{"formula": "Cr3Al2Li5O10", "sg": "P-1, no. 2", "xc": "DFT-PBE", "average volume per atom [Å³/atom]": 8.6}
{"formula": "Be3Pr4Si3B6", "sg": "Amm2, no. 38", "xc": "DFT-PBE", "average volume per atom [Å³/atom]": 15.4}
{"formula": "BaFeGe2O6", "sg": "I4/mmm", "xc": "DFT-r2SCAN", "average volume per atom [Å³/atom]": 15.4}
{"formula": "ZnTl2I4", "sg": "P21, no. 4", "xc": "DFT-PBE", "average volume per atom [Å³/atom]": 43.3, "lab value": "volume 38.66 Å³/atom (diffraction)"}
{"formula": "CsGa3As2S2", "sg": "I-4m2", "xc": "r2SCAN+rVV10", "average volume per atom [Å³/atom]": 24.3}
{"formula": "Sr3Mo2O5I2", "sg": "I4/mmm", "xc": "DFT-r2SCAN", "average volume per atom [Å³/atom]": 19.8}
{"formula": "TaCl4", "sg": "C2/m", "xc": "DFT-r2SCAN", "average volume per atom [Å³/atom]": 26.2, "lab value": "volume 24.57 Å³/atom (diffraction)"}
{"formula": "Ni2F7", "sg": "Imma", "xc": "r2SCAN+U", "average volume per atom [Å³/atom]": 12.1}